Calculated properties

Compound & Space group & Case & Functional & Calculated band gap [eV] & expt. \\
\hline
hexagonal cadmium sulfide & P63/mmc & - & revPBE+D3(BJ) & 0.8 & CdS (phase not stated): band gap 2.42 eV (direct, bulk) \\
c-boron nitride & - & +3.6% uniaxial strain along [001] & HSE06@PBE & 5.5 & unstrained BN (cubic, F-43m): band gap 6.0 eV (uncertainty 0.5 eV, X-ray emission spectra) \\
rock-salt SrO & Fm-3m & at 12 GPa & GW (G0W0 from PBE) & 4.8 & SrO (Fm-3m) at ambient pressure: band gap 5.8 eV \\
cubic cesium auride & Pm-3m & - & WC & 0.6 & optical gap 2.5 eV (strong excitonic absorption threshold, weaker absorption at lower energies, optical absorption) \\
ZnO & F-43m & +2.4% biaxial strain in the (001) plane, other dimensions held & GW (G0W0 from LDA) & 2.0 & unstrained ZnO (zinc blende, F-43m): band gap 3.27 eV \\
tetragonal Ti2Cd & I4/mmm & - & DFT (PBE) & 0.0 & - \\
tetragonal BAlP2 & P-4m2 & - & HSE06@PBE & 1.4 & - \\
trigonal CaZn2As2 & P-3m1 & on the lattice of CaZn2P2 & r2SCANh & 1.4 & - \\
wurtzite AlN & P63mc & - & hybrid DFT (HSE06) & 5.6 & band gap 6.05 eV (2H, direct) \\
trigonal InAl2N3 & P-3m1 & - & DFT (PBE) & 2.6 & - \\
tetragonal ordered Na0.5Li0.5Br & P4/mmm & - & PBE+D3(BJ) & 4.6 & - \\
rock-salt calcium telluride & - & +2% biaxial strain in the (001) plane, other dimensions held & HSE06@PBE & 2.4 & unstrained CaTe (Fm-3m): optical gap 4.1 eV \\
trigonal In2AlN3 & P3m1 & - & HSE06@PBE & 1.3 & - \\
calcite-type cadmium carbonate & - & at 12 GPa & DFT (PBEsol) & 3.2 & - \\
layered lithium cobalt oxide & - & - & GW (G0W0 from PBEsol) & 1.8 & - \\
β-cristobalite silica & I-42d & +3% biaxial strain in the (001) plane & GW (G0W0 from PBE) & 8.8 & unstrained SiO2 (amorphous, fused silica): band gap 9.0 eV (298 K) \\